Simulation summary

PBEsol on HSE06 bands + spin-orbit coupling gives the magnesium zinc selenide MgZn2Se3 (No. 156) a one-third of the trace of the electron mobility tensor at room temperature of 548.2 cm2/V·s, an electron mobility perpendicular to the c axis at room temperature of 560.4 cm2/V·s, a 300 K electron mobility along the crystallographic c-axis of 523.9 cm2/V·s, an isotropically averaged hole mobility (T = 300 K) of 39.89 cm2/V·s, a basal-plane hole mobility at room temperature of 50.34 cm2/V·s and a c-axis hole mobility at room temperature of 18.99 cm2/V·s.
HSE predicts that B2Al4P5As (No. 156) ((0001) biaxial strain, ε = +1.5%) (remark: without LO-TO splitting) has a maximum zone-center phonon frequency (no LO-TO splitting) of 729 1/cm.
HSE06+D3(BJ) predicts that the vanadium platinum sulfide VPt2S6 (No. 12) has an atomic volume of 18.3 Å³ per atom.
GGA-PBEsol predicts that spinel MgTi2O4 ((110) biaxial strain, ε = +3%) (remark: without LO-TO splitting) has a maximum zone-center phonon frequency (no LO-TO splitting) of 620 1/cm.
In the lab, In0.25Ga0.75As (alloy, F-43m) shows a band gap of 1.18 eV (film, strained on GaAs, optical measurement). GW (G₀W₀@r2SCAN) predicts that famatinite In0.25Ga0.75As has a calculated Eg of 1.06 eV.
r²SCAN predicts that the hafnium oxide HfO2 (No. 205) (remark: doubtful) has a nearest-neighbor distance averaged over all atoms of 2.106 Å, a lattice parameter a of 5.160 Å and a mean distance d_avg of the 6 nearest atoms from the Hf site of 2.106 Å.
MVS gives the barium chromium oxide Ba2CrO4 (No. 139) a magnetic moment per atom of 0.29 μB/atom.
GGA-PBEsol gives ordered Sn0.5Ge0.25Si0.25 (No. 160) an enthalpy of formation of 0.12 eV atom⁻¹.
LDA gives ordered In0.25Al0.25Ga0.5Te0.25Se0.75 (No. 8) ((100) biaxial strain, ε = +1.6%) a strain energy Es of 3.920 meV/atom and a mean in-plane normal stress in the tension-positive convention of 1.439 GPa.
SOGGA11-X gives the iridium bromide IrBr3 (No. 12) a calculated direct gap Eg,dir of 4.950 eV.
BEEF-vdW gives W4Si3Ge5 (Imm2) (at 10 GPa) a density of states within about 0.4 eV of the Fermi energy of 0.207 states/eV per atom.
In experiments on FeB (Cmcm), a = 2.951, b = 7.564, c = 2.953 Å (powder, X-ray diffraction, on the paper's own axes). In experiments on FeB (Pnma), the density is 6.75 g/cm³. r²SCAN predicts that the iron boride FeB (No. 63) has a lattice parameter a of 2.906 Å, a b lattice parameter of 7.594 Å, a c-axis length of 2.922 Å, a density of 6.866 g cm⁻³, a nearest-neighbor distance averaged over all atoms of 1.961 Å and a shortest bond length from Fe to its first coordination sphere of 2.147 Å.
vdW-DF-cx predicts that the Zn-Cu compound Zn2Cu (No. 129) ((001) biaxial strain, ε = -2.4%) has a density of states within about 0.2 eV of the Fermi energy of 0.222 states/eV per atom.
HSE gives the Sr-Ru-Ir compound Sr8RuIr3 (No. 221) a bulk modulus B of 38 GPa.
r²SCAN predicts that the Nb-Ti-Ru compound NbTi2Ru3 (No. 123) has an atomic volume of 14.8 Å³ per atom.
GGA-PBEsol gives TlGaCl5F (No. 1) a bulk modulus B of 28 GPa.
SCAN+rVV10 predicts that the Zr-Au-Zn compound ZrAuZn2 (No. 225) has an atomic volume of 15.9 Å³ per atom.
PET-OMAD-S (machine-learned potential) predicts that BaPdGeSi2 (No. 107) has a bulk modulus B of 79 GPa.
DD-r2SCANH gives the cesium barium hydride Cs2BaH4 (No. 139) a calculated Eg of 4.95 eV.
PET-MAD-S 1.6 (machine-learned potential) predicts that ordered Mg0.5Cd0.5Se0.5S0.5 (No. 1) has a lowest optical phonon frequency at Γ (imaginary shown as negative) of 38.44 1/cm.
rVV10 predicts that LaHBrI (No. 186) has an atomic volume of 27.9 Å³ per atom.
In the lab, SrFeO3 (Pm-3m) shows a highest zone-centre phonon of 559 cm⁻¹ (cubic perovskite, 300 K, far-infrared ellipsometry). HSE gives cubic perovskite SrFeO3 (Pm-3m) (remark: without LO-TO splitting) a maximum zone-center phonon frequency (no LO-TO splitting) of 534 1/cm.
GGA-PBEsol predicts that cubic Sr2Si (No. 225) has a bulk modulus B of 31 GPa.
r²SCAN gives ordered Mg0.2Hg0.8S0.8Se0.2 (No. 160) ((0001) biaxial strain, ε = -1.6%) a lowest optical phonon frequency at Γ (imaginary shown as negative) of 17.83 1/cm.